First-principles data

## AgCuGa in P3m1
r2SCAN results
product of resistivity and electron mean free path, averaged over directions: 7.947 10⁻¹⁶ Ω m²
in-plane ρλ product: 7.371 10⁻¹⁶ Ω m²
out-of-plane (c-axis) ρλ product: 9.422 10⁻¹⁶ Ω m²
Poisson's ratio νH in the Hill approximation: 0.389
longitudinal wave speed cL in a polycrystal: 3.957 km/s
transverse sound velocity vt of the polycrystalline aggregate: 1.684 km/s

## W2CoB2 in Immm
PBEsol results
volume: 10.1 A^3/atom
observed: volume = 10.26 Å³/atom (diffraction)

## GaBP2 in R3m, +3% uniaxial strain along [11-20]
PBEsol results
shear modulus (VRH average): 77.51 GPa
Young's modulus (Voigt–Reuss–Hill average): 186.2 GPa
total energy per atom referenced to zero strain: 7.569 meV atom⁻¹
uniaxial normal stress (compression negative): 5.189 GPa
Poisson's ratio νH in the Hill approximation: 0.201
longitudinal wave speed cL in a polycrystal: 7.462 km/s

## CuAl in P63/mmc
r2SCAN results
product of resistivity and electron mean free path, averaged over directions: 10.27 10⁻¹⁶ Ω m²
in-plane ρλ product: 10.05 10⁻¹⁶ Ω m²
out-of-plane (c-axis) ρλ product: 10.74 10⁻¹⁶ Ω m²
Poisson's ratio νH in the Hill approximation: 0.317
longitudinal wave speed cL in a polycrystal: 5.827 km/s
transverse sound velocity vt of the polycrystalline aggregate: 3.015 km/s

## Sc2AlN3 in I4/mmm
PET-OMAD-S (machine-learned potential) results
remark: without LO-TO splitting
ω_max(Γ): 727 cm^-1

## Li2CuAs in P63/mmc
rSCAN results
remark: doubtful: it includes the strain energy of another functional's geometry
heat of formation: -0.58 eV per atom

## Be in P63/mmc, under uniaxial strain of +2.4% in the [0001] direction, other dimensions fixed
r2SCAN results
DOS within ~0.2 eV of EF: 0.053 states/eV per atom
intraband plasma frequency ωp (isotropic average): 5.486 eV
ab-plane unscreened plasma frequency: 5.897 eV
Drude ħω_p (c-axis component): 4.553 eV
product of resistivity and electron mean free path, averaged over directions: 21.85 10⁻¹⁶ Ω m²
in-plane ρλ product: 19.38 10⁻¹⁶ Ω m²

## α-AlF3 in R-3c
PBEsol results
elastic stiffness constant C33: 169.2 GPa
elastic stiffness constant C44: 74.05 GPa
longitudinal wave speed cL in a polycrystal: 6.263 km/s
transverse sound velocity vt of the polycrystalline aggregate: 4.450 km/s
Debye temperature from elastic constants: 644.6 K

## B2 VRu in Pm-3m
PBE results
volume: 13.6 A^3/atom
observed: volume = 13.37 Å³/atom (diffraction)

## BeZn2S2Se in P3m1
GW (G₀W₀@LDA) results
calculated direct gap Eg,dir: 2.902 eV

## AlBP2 in R3m, under uniaxial strain of +2% in the [11-20] direction
GW (G₀W₀@PBE) results
calculated direct gap Eg,dir: 2.105 eV

## HfSiC2 in R3m, -1.2% isotropic strain within the (0001) plane
PBE results
remark: doubtful
me*: 0.61 m_0